r²SCAN gives tetragonal YAl$_2$Ge in P4/mmm a formation energy of -0.41 eV per atom. r2SCAN+rVV10 gives monoclinic KZrPS$_5$ in C2/m a formation energy of -1.19 eV per atom. r²SCAN predicts that orthorhombic ordered Ta$_{1.5}$Nb$_{0.5}$Ru in Cmmm has a formation energy of -0.36 eV per atom. r²SCAN predicts that SrPd3Pt2 in P6/mmm has a formation energy of -0.43 eV per atom. r²SCAN gives A15 Nb$_3$Al a formation energy of -0.22 eV per atom. When it is measured, the formation enthalpy is -77 kJ/mol, or -0.2 eV/atom (powder, 298 K, Knudsen effusion vapour pressure). r²SCAN predicts that orthorhombic LaZrNi$_{10}$ in Pmmm has a formation energy of -0.25 eV per atom. r²SCAN gives triclinic K$_2$Si$_4$O$_9$ in P$\bar{1}$ a formation energy of -2.86 eV per atom. Experiment gives it a formation enthalpy of -4315.8 kJ/mol (triclinic, 298 K). r2SCAN+rVV10 predicts that monoclinic LiCSO$_3$F$_3$ in P2$_1$/c has a formation energy of -1.77 eV per atom.